First-principles data

Compound; Space group; Method; Remark; Maximum zone-center phonon frequency (no LO-TO splitting) [cm-1]; expt.
rocksalt indium antimonide; Fm-3m; SevenNet-l3i5 (machine-learned potential); without LO-TO splitting; 39; InSb (zinc blende, F-43m): highest zone-centre phonon 180 cm⁻¹ (Raman spectroscopy)